| compound | symmetry | case | functional | net magnetization [μ_B/atom] | experiment |
|---|---|---|---|---|---|
| triclinic Al11Mn4 | - | - | PBE | 0.07 | - |
| TiReS2Se2 | P3m1 | - | LDA | 0.13 | - |
| Pt3Co3Fe2 | P-4m2 | (001) plane strained biaxially by -0.8% | AM05 | 1.49 | - |
| B27 FeB | - | (001) plane strained biaxially by -1.6% | r²SCAN | 0.90 | unstrained FeB (Pnma): saturation moment per atom = 0.549 μB (powder, magnetometry) |
| Cr2SbTe | P-6m2 | (0001) plane strained biaxially by +2.4% | r²SCAN+rVV10 | 1.76 | - |
| W2Rh3Co3 | Amm2 | - | TPSS | 0.24 | - |
| FeNiLi2F7 | Imma | - | PBE+U | 0.27 | - |
| Al4MoTi | F222 | - | PBE | 0.16 | - |
| MnRuO3 | R3c | +1% biaxial strain in the (0001) plane | PBE | 0.60 | - |
| MgMn6Sn6 | P6/mmm | spins alternating (0001) planes | r²SCAN | 0.00 | - |
| B20 MnSi | P213 | -0.5% biaxial strain in the (001) plane | PBE | 0.49 | unstrained MnSi (cubic B20, P213): saturation moment per atom = 0.2 μB (single crystal, SQUID magnetometry) |
| Ni3PtCo3Fe | P-4m2 | - | PBEsol | 1.25 | - |
| AlGd3C | Pm-3m | (001) plane strained biaxially by -0.5% | PBE | 4.25 | - |
| Co5Ru | C2/m | (100) plane strained biaxially by -3% | PBEsol | 1.10 | - |
| CrLaO3 | R-3c | - | r²SCAN | 0.00 | - |
| NiMnP2S6 | C2 | (001) plane strained biaxially by -3.6% | LDA | 0.30 | - |